| Crystal | Symmetry | Method | Remark | Volume [Å³/atom] | observed |
|---|---|---|---|---|---|
| CuHg(SeO3)2 | P21/c | SCAN | - | 15 | volume 14.51 Å³/atom (293 K, diffraction) |
| sodium antimonide (NaSb) | P21/c | revPBE | - | 32 | volume 29.80 Å³/atom (diffraction) |
| Sm4GaSbS9 | Aea2 | optB86b-vdW | - | 23 | volume 22.52 Å³/atom (293 K, diffraction) |
| CaSiN2 | Pbca | AM05 | - | 12 | volume 12.11 Å³/atom (150 K, diffraction) |
| Zr-Au compound ZrAu2 | I4/mmm | r2SCAN+D3 | - | 18 | - |
| LiH | Fm-3m | AM05 | - | 8 | volume 8.16 Å³/atom (diffraction) |
| BaSn2S5 | Pccn | B3LYP | - | 28 | volume 25.21 Å³/atom (293 K, diffraction) |
| diiron arsenide | P4/nmm | LDA | - | 12 | volume 13.10 Å³/atom (diffraction) |
| lithium triniobate | P21/c | PBE+D3 | - | 11 | volume 11.39 Å³/atom (diffraction) |
| barium manganese trioxide | P63mc | AM05 | - | 13 | BaMnO3 (P63/mmc): volume 13.03 Å³/atom (diffraction) |
| hexagonal tantalum diboride | - | r2SCAN, at 300 K with vibrations | - | 9 | volume 8.81 Å³/atom (diffraction) |
| Ca3Ga3TaSi2O14 | P321 | LDA | - | 12 | volume 12.35 Å³/atom (diffraction) |
| Ti2AlC MAX phase | P63/mmc | r2SCAN0 | - | 14 | - |
| Li2SiO3 | Cmc21 | r2SCAN | - | 10 | volume 9.84 Å³/atom (diffraction) |
| ErPdSb | F-43m | RPBE | - | 24 | - |
| strontianite (SrCO3) | Pnma | PET-OMat (a learned potential that was trained on PBE), at its own relaxed structure and not DFT's | - | 14 | volume 12.84 Å³/atom (diffraction) |
| strontium indium arsenide (SrIn2As2) | P63/mmc | HSE06 | - | 28 | - |
| corundum-type Mg4Ta2O9 | - | BLYP | - | 11 | volume 10.82 Å³/atom (diffraction) |
| rhodium monogermanide | Pnma | r2SCAN+rVV10 | - | 15 | volume 15.01 Å³/atom (diffraction) |
| orthorhombic zinc germanium dinitride | Pna21 | MS2 | - | 11 | volume 11.40 Å³/atom (diffraction) |
| NdN | Fm-3m | AM05 | - | 17 | volume 17.18 Å³/atom (diffraction) |
| Heusler Co2TiAl | Fm-3m | PBE0 | - | 13 | - |
| zinc orthogermanate | R-3 | BEEF-vdW | - | 14 | volume 13.41 Å³/atom (diffraction) |
| Bi2MnTe4 | R-3m | rev-vdW-DF2 | - | 32 | volume 31.69 Å³/atom (diffraction) |
| AgBiP2S6 | P-1 | r2SCAN+D4 | - | 22 | volume 21.67 Å³/atom (293 K, diffraction) |
| cubic perovskite calcium zirconium trioxide | - | rev-vdW-DF2 | - | 14 | volume 12.99 Å³/atom (diffraction) |
| Sr2Si5N8 | Pmn21 | PBE | - | 12 | - |
| Tl6SI4 | P4/mnc | revPBE+D3 | - | 37 | volume 36.69 Å³/atom (293 K, diffraction) |
| thallium tantalum sulfide (Tl3TaS4) | I-43m | revPBE+D3 | D3 may have made this false | 28 | volume 28.20 Å³/atom (diffraction) |
| BaSm2ZnO5 | Pnma | HSE06 | - | 15 | volume 14.64 Å³/atom (diffraction) |
| SrFe2As2 | I4/mmm | LDA | - | 17 | volume 19.04 Å³/atom (diffraction) |
| bismuth magnesium vanadium oxide (BiMg2VO6) | Pnma | r2SCAN | - | 13 | - |